With GGA-PBEsol, we obtain for 2H-GaP a unit-cell parameter a of 3.831 Å, a c of 6.315 Å, a crystal density of 4.167 g cm⁻³, an average distance from each atom to its closest neighbor of 2.351 Å, a minimum first-shell distance around P of 2.351 Å and a maximum first-shell P–neighbour separation r_max of 2.361 Å. Experimentally, GaP (F-43m) has a density of 4.13 g/cm³ (theoretical density). Experimentally, GaP (P63mc) has a = 3.842, c = 6.335 Å (nanostructure, synchrotron X-ray diffraction).

With LDA, we obtain for monoclinic PbSi5Sn2 (space group Cm) a calculated bandgap of 0.00 eV.

Calculations on orthorhombic ClCuInP (space group I212121) (-1% biaxial strain in the (001) plane) with GGA-PBEsol yield a strain-induced change in total energy of 1.108 meV per atom.

Calculations on monoclinic O4ScTa (space group P21/c) with GGA-PBE yield a hole effective mass m_h* harmonically averaged over directions of 1.394 m_e.

With GGA-PBEsol, we obtain for orthorhombic HfO3SeZr (space group Pmm2) (remark: doubtful) a hole effective mass m_h* harmonically averaged over directions of 0.672 m_e.

With BLYP, we obtain for fluorite-type Al2Cu (space group Fm-3m) an atomic volume of 17.0 A^3/atom. As measured, Al2Cu (I4/mcm) has a volume of 14.96 Å³/atom (diffraction).

Calculations on orthorhombic Br2HMgRb (space group Pmmm) with MACE-MPA-0 (machine-learned potential) (remark: without LO-TO splitting) yield a highest-frequency Γ mode without LO–TO splitting of 1025 cm⁻¹.

Calculations on wurtzite InP (space group P63mc) (+4.5% shear strain between [11-20] and [1-100]) with Vashishta (force field) yield a strain-induced change in total energy of 4.912 meV per atom and a shear stress of 1.291 GPa.

Calculations on CsCl-type MgTl with WC yield a calculated bandgap of 0.00 eV. As measured, MgTl (Pm-3m) has a band gap of 0 eV (a metal, no gap).

Calculations on hexagonal Al3C4Ta2 (space group P63/mmc) with r²SCAN yield a formation enthalpy of -0.41 eV per atom.

Calculations on hexagonal Hf3Ni (space group P63/mmc) (at 5 GPa) with GGA-PBE yield an atomic volume of 18.3 A^3/atom.

Calculations on orthorhombic BaCoOS (space group Cmcm) (spins alternating (001) planes) with GGA-PBE (remark: doubtful: it includes the strain energy of another functional's geometry) yield an energy relative to the ferromagnetically initialized state of -52.73 meV per Co atom.